Task: estimate the G0W0 with spin-orbit coupling result for CdBeTe2 in I-42d.
Answer: theoretical electronic band gap 2.76 eV

Task: estimate the r2SCAN result for Zr2Ti3Ge4 in Pnma.
Answer: theoretical electronic band gap 0.00 eV

Task: estimate the HSE06 result for CdCN2 (cadmium carbodiimide) in I-42d.
Answer: theoretical electronic band gap 3.78 eV

Task: estimate the r²SCAN+rVV10 result for Pb3Bi2Te2S4 in R-3m.
Answer: theoretical electronic band gap 0.64 eV

Task: estimate the DD-r²SCANH with spin-orbit coupling result for Tl2BaO2 in R-3m.
Answer: theoretical electronic band gap 2.67 eV

Task: estimate the an optimally tuned hybrid with spin-orbit coupling result for Rb4HgSe3 in Cc.
Answer: theoretical electronic band gap 3.35 eV

Task: estimate the HSE06 result for CaHfTeO6 in P312.
Answer: theoretical electronic band gap 4.63 eV

Q: What does HSE06 give for Ne63F in Fm-3m?
A: The theoretical electronic band gap is 0.00 eV.

Task: estimate the HSE06 result for SbAsS3 in Pnma.
Answer: theoretical electronic band gap 1.90 eV
Experimentally, SbAsS3 (amorphous) has an optical gap of 1.93 eV (film, 298 K, indirect allowed Tauc fit, as-prepared, optical transmission).

Q: What does r2SCAN give for Nb5Ge4 in Pnma?
A: The theoretical electronic band gap is 0.00 eV.

Task: estimate the G0W0 with spin-orbit coupling result for Ag2MgBr4 in I-42m.
Answer: theoretical electronic band gap 4.24 eV

Task: estimate the HSE06 result for Al4SiC4 in Pnma.
Answer: theoretical electronic band gap 2.03 eV
Experimentally, Al4SiC4 (hexagonal wurtzite-type Al4SiC4, P63mc) has a band gap of 2.5 eV (phase modulated spectroscopic ellipsometry).

Q: What does rev-vdW-DF2 give for Ba2PtCu in R3m?
A: The theoretical electronic band gap is 0.00 eV.

Q: What does r2SCAN give for La2Y3Pt4 in P21/c?
A: The theoretical electronic band gap is 0.00 eV.

Q: What does r2SCAN give for La2Ni9Sb in Cmmm?
A: The theoretical electronic band gap is 0.00 eV.

Task: estimate the HSE06 result for ordered Bi2Te1.5S1.5 in R3m.
Answer: theoretical electronic band gap 0.75 eV
In the lab, Bi2Te1.5S1.5 (alloy, R-3m) shows a band gap of 0.2 eV (ARPES at 10-80 K).

Q: What does HSE06 give for La2Ga4O9 in Pbam?
A: The theoretical electronic band gap is 4.57 eV.

Q: What does r²SCAN+rVV10 give for Ca2Ni3O8 in C2/m?
A: The theoretical electronic band gap is 1.02 eV.

Task: estimate the HSE06 result for BaSrCaMoO6 in F-43m.
Answer: theoretical electronic band gap 3.52 eV

Q: What does HSE06 give for K2NiF4-type barium orthoplumbate?
A: The theoretical electronic band gap is 2.47 eV.
Experimentally, it has a band gap of 1.7 eV (tetragonal, powder).

Task: estimate the r²SCAN+rVV10 result for Ag3TeS in P21/c.
Answer: theoretical electronic band gap 0.00 eV

Task: estimate the HSE06 result for BaSr2(PO4)2 in R3m.
Answer: theoretical electronic band gap 7.28 eV

Q: What does r2SCAN give for Zr2ZnSn3 in Pmma (spin-unpolarized)?
A: The theoretical electronic band gap is 0.00 eV.

Task: estimate the HSE06 result for SrGeO3 (strontium metagermanate) in P-1.
Answer: theoretical electronic band gap 5.15 eV
Experimentally, SrGeO3 (cubic perovskite, Pm-3m) has a band gap of 2.8 eV.

Q: What does r2SCAN give for Sc12Cu5In in Immm?
A: The theoretical electronic band gap is 0.00 eV.

Task: estimate the HSE06 result for AgInSnSe4 in I-4.
Answer: theoretical electronic band gap 1.57 eV
When AgInSnSe4 (tetragonal) is measured, the band gap is 0.94 eV.

Task: estimate the HSE06 result for NdP3O9·3H2O in P-6 (remark: 4f levels left out).
Answer: theoretical electronic band gap 7.37 eV

Task: estimate the DD-RSH-CAM with spin-orbit coupling result for orthorhombic La2TiO5.
Answer: theoretical electronic band gap 6.76 eV

Q: What does r²SCAN+rVV10 give for 2H-silver cobaltite in P63/mmc?
A: The theoretical electronic band gap is 1.09 eV.

Task: estimate the HSE06 result for FeAsTe in P21/c.
Answer: theoretical electronic band gap 1.54 eV

Task: estimate the G0W0 with spin-orbit coupling result for ordered Ge0.5Si0.5S2 in I-4.
Answer: theoretical electronic band gap 4.03 eV

Task: estimate the DD-r²SCANH with spin-orbit coupling result for HgBeS2 in I-42d.
Answer: theoretical electronic band gap 2.77 eV